First-principles data

hexagonal Cu1 Ni1 (P-6m2, hexagonal) was studied in r2SCAN meta-GGA (remark: doubtful), where its net moment equals 0.1 μB/atom.
Within r2SCAN meta-GGA, V8Co2O15F5 (Amm2) is found to have a net moment of 0.5 μB/atom.
MnFePd (I4mm) (on the lattice of MnFeNi) was studied in GGA-PBE, where its net moment equals 0.0 μB/atom.
Within GGA-PBE, RuRhCo8 (P3m1) (+2% uniaxial strain along [11-20]) is found to have a net moment of 1.3 μB/atom.
Experimentally, GdTaO4 (C2/c) has a saturation moment per atom of 1.147 μB (powder, saturating magnetisation at 2 K and 9 T). monoclinic gadolinium tantalate (P2/c, monoclinic) was studied in PBE+U, where its net moment equals 1.2 μB/atom.
Within rVV10, Ti3Cr2N5 (C2/m) (+1.6% biaxial strain in the (010) plane) is found to have a net moment of 0.4 μB/atom.
Within GGA-PBEsol, tetragonal Co1 Fe1 Pt2 (I-4m2, tetragonal) is found to have a net moment of 1.3 μB/atom.
Within HSEsol, monoclinic Hf1 O6 Ru1 Sn2 (C2/m, monoclinic) is found to have a net moment of 0.2 μB/atom.
When Fe (Im-3m) is measured, the saturation moment per atom is 2.22 μB (from saturation magnetisation). bcc Fe (Im-3m) was studied in GGA-PBE, where its net moment equals 2.2 μB/atom.
Within GGA-PBE, tetragonal Cr2 Cs1 O6 Y1 (P4/mmm, tetragonal) is found to have a net moment of 0.4 μB/atom.
Within GGA-PBEsol, tetragonal Fe1 Mn1 Ni3 Pd3 (P-4m2, tetragonal) (biaxially strained by -1.6% in the (100) plane) is found to have a net moment of 1.2 μB/atom.
Within r2SCAN meta-GGA, orthorhombic Co1 I1 O4 (Pnma, orthorhombic) is found to have a net moment of 0.0 μB/atom.
NiFe7B4 (Cmm2) was studied in GGA-PBE, where its net moment equals 1.0 μB/atom.
monoclinic Hf1 O8 Ti2 V1 (Cm, monoclinic) was studied in PBE0, where its net moment equals 0.1 μB/atom.
FePt2Ni (P4/mmm) (-2% uniaxial strain along [001]) was studied in GGA-PBE, where its net moment equals 1.2 μB/atom.
Within GGA-PBEsol, W7Co (Im-3m) is found to have a net moment of 0.2 μB/atom.